With DFT-PBEsol, we obtain for NaNbO2S (space group P4/mmm) (pressurized to 5 GPa) an atomic volume of 14.7 Å^3/atom.
With non-SCC DFTB (tight binding), we obtain for quartz (SiO2) (space group P3_221) (under biaxial strain of +2.4% in the (0001) plane) an atomic volume of 12.9 Å^3/atom. In the lab, unstrained SiO2 (P3221) shows a volume of 12.56 Å³/atom (diffraction).
With DFT-PBE, we obtain for Hf3Cr3B (space group Fd-3m) an atomic volume of 15.7 Å^3/atom.
With PBE+D3(BJ), we obtain for NbMoSe4 (space group P-6m2) an atomic volume of 20.4 Å^3/atom.
Calculations on B2 RuAl (space group Pm-3m) (at 2.5 GPa) with DFT-PBE yield an atomic volume of 13.4 Å^3/atom. In experiments on RuAl (Pm-3m) at ambient pressure, the volume is 13.39 Å³/atom (diffraction).
Calculations on Sr2ZrSnO6 (space group P4/m) (under biaxial strain of -1% in the (001) plane) with DFT-PBEsol yield an atomic volume of 13.3 Å^3/atom.
With PET-OMat-S (machine-learned potential), we obtain for TiGeSi (space group P2) (pressurized to 4 GPa) an atomic volume of 14.7 Å^3/atom.
With PET-OMat-S (machine-learned potential), we obtain for ZrNbMo2N4 (space group P2/m) (under biaxial strain of +1.5% in the (001) plane) an atomic volume of 11.1 Å^3/atom.
Calculations on In2Ga4ScAlSe12 (space group P1) (+1.5% biaxial strain in the (010) plane) with DFT-PBEsol yield an atomic volume of 23.7 Å^3/atom.
Calculations on CdZn (space group P-6m2) with PET-OMat-S (machine-learned potential) yield an atomic volume of 19.3 Å^3/atom.
Calculations on ZrGe2SiS8 (space group Imm2) (pressurized to 4 GPa) with DFT (r2SCAN) yield an atomic volume of 19.1 Å^3/atom.
With DFT-PBEsol, we obtain for Ta3V3B8 (space group Cm) (under biaxial strain of -2.4% in the (001) plane) an atomic volume of 9.0 Å^3/atom.
With DFT-PBEsol, we obtain for Mo6CoPt (space group Pm-3) an atomic volume of 14.7 Å^3/atom.
With PBE+D3(BJ), we obtain for Cd2ZnCl6 (space group C2/m) an atomic volume of 23.9 Å^3/atom.
Calculations on TaWCN (space group Cm) with rev-vdW-DF2 yield an atomic volume of 10.6 Å^3/atom.
Calculations on Ag2CuSn (space group P3m1) (pressurized to 20 GPa) with PET-MAD-S 1.6 (machine-learned potential) yield an atomic volume of 15.4 Å^3/atom.
Calculations on Na2Tl2Fe2O7 (space group P-3m1) with PBE+U yield an atomic volume of 16.7 Å^3/atom.
Calculations on GeSnO3 (space group Pm-3m) with PW91 yield an atomic volume of 13.3 Å^3/atom.
Calculations on Si5Ge3 (space group P-43m) with MACE-MPA-0 (machine-learned potential) yield an atomic volume of 21.4 Å^3/atom.
With PET-OMAD-S (machine-learned potential), we obtain for Ga5AlN5P (space group P3m1) (under biaxial strain of +3% in the (0001) plane) an atomic volume of 13.0 Å^3/atom.
Calculations on MgZnSnSe4 (space group I-4) with DFT-PBEsol yield an atomic volume of 26.5 Å^3/atom.
Calculations on Ge2SbGaTe5 (space group P3m1) (P3m1 configuration, 20% heteroatomic pairs) with DFT (LDA) yield an atomic volume of 27.0 Å^3/atom.
With PET-OMat-S (machine-learned potential), we obtain for Nb3WC2 (space group Cm) ([001] axis strained uniaxially by +1%) an atomic volume of 13.9 Å^3/atom.
Calculations on tetragonal BaTiO3 (space group P4mm) ([001] axis strained uniaxially by -3%) with SevenNet-0 (machine-learned potential) yield an atomic volume of 13.3 Å^3/atom. In the lab, unstrained BaTiO3 (P4mm) shows a volume of 12.86 Å³/atom (diffraction).